formula	symmetry	method	volume [Å³ per atom]	experiment
TaRh3	P63/mmc	SOGGA	14	TaRh3 (Pm-3m): volume 14.38 Å³/atom (diffraction)